DFT results

crystal; space group; case; theory; remark; result; measured
PtFe; -; (110) film, about 8 Å thick; WC; -; work function 4.9 eV; -
LaOBiS₂; #129; 2D slab, layer count 1; HSE06@PBE; -; theoretical band gap 1.3 eV; LaOBiS2 (P4/nmm): optical gap 1.0 eV (from a Tauc plot that assumes a direct transition, at an unstated temperature, by diffuse reflectance, on a powder)
Sr₂ZnBi₂; #72; La_{Sr} defect, 12.5% La doping; vdW-DF; -; density of states within about 0.4 eV of the Fermi level 0.196 states/eV per atom; -
AgSe; #216; Cd_{Ag} defect, 1/16 substitution; GGA-PBEsol; doubtful: it includes the strain energy of another functional's geometry; substitution energy -1.2 eV; -
wurtzite AlP; P63mc; (11-20) surface, 15.5 Å film; rSCAN; -; ionization energy 6.0 eV; -
VPt₂Se₆; #12; 2D slab, layer count 2; PBE+D3(BJ); doubtful: the cells may differ in a second way, such as a distortion that only some of them made, so their differences needn't come from the stated change; theoretical band gap 0.2 eV; -
lithium iron(II) chloride; #65; V_{Li}× defect, calculated in a cell of 28 atoms; GGA-PBEsol; -; "net spin moment of the cell 17 μB; largest spin moment on one atom 3.529 μB"; -
ordered Sn₀.₅Ge₀.₅; #166; Ta_{Sn} defect, 1/14 substitution; PET-OMat-S (machine-learned potential); -; substitution energy 2.7 eV; -